Simulation summary

- orthorhombic CrCeN₂ (Pnma, orthorhombic): PBEsol shear modulus G 117 GPa, Young's modulus (Y) 296 GPa
- trigonal BiGeTe₃ (P-31m, trigonal): r²SCAN+rVV10 enthalpy of formation -0.2 eV/atom
- hexagonal SnSc₃ (P6₃/mmc, hexagonal): r2SCAN enthalpy of formation -0.5 eV/atom
- Sm3FeAlS7 (P63): r2SCAN volume 21 Å³ per atom
- orthorhombic GaBa₂PS₅ (Pnma, orthorhombic), no spin: r²SCAN+rVV10 shear modulus G 17.8 GPa, Young's modulus (Y) 45 GPa
- tetragonal Bi₂Ba₃O₆ (I4/mmm, tetragonal): r2SCAN incompressibility 78 GPa
- tetragonal Ac₂Ca₅(1 1 0) surface (I4/mmm, tetragonal): r2SCAN specific surface energy 0.6 J/m^2
- wolframite-type MoMnO₄ (P2/c, monoclinic): r²SCAN+U incompressibility 129 GPa
- orthorhombic Al₂Te₂Se (Imm2, orthorhombic): r²SCAN+rVV10 D_calc 4.33 g cm⁻³, energy relative to competing phases 22 meV/atom, cohesion energy 3.71 eV/atom
- K2BaTa2O7 (I4/mmm): r2SCAN D_calc 6.48 g cm⁻³, energy relative to competing phases -33 meV/atom, cohesion energy 6.29 eV/atom
- rhombohedral SnLa₂Se (R-3m, rhombohedral): r²SCAN+rVV10 shear modulus G 28 GPa, Young's modulus (Y) 71 GPa
- AuGa (Pnma): revTPSS D_calc 12.91 g cm⁻³, density of states at the Fermi level 0.24 per eV per atom
- Ba2ZnO3 (C2/c): the RPA on the volume (on r²SCAN's orbitals) volume in the random-phase approximation 17.39 Å³ per atom; vs measured: volume 17.36 Å³/atom (diffraction)
- orthorhombic Ba₂OI₂ (Ibam, orthorhombic): diffusion Monte Carlo on cohesion (with LDA's fixed nodes) diffusion Monte Carlo cohesive energy 4.36 eV/atom
- CaAl2Ge2O8 (P-3): r2SCAN magnetic moment 0.0 μ_B/atom
- Mg2Ni2H5 (P4/mmm): r2SCAN shear modulus G 38 GPa, Young's modulus (Y) 102 GPa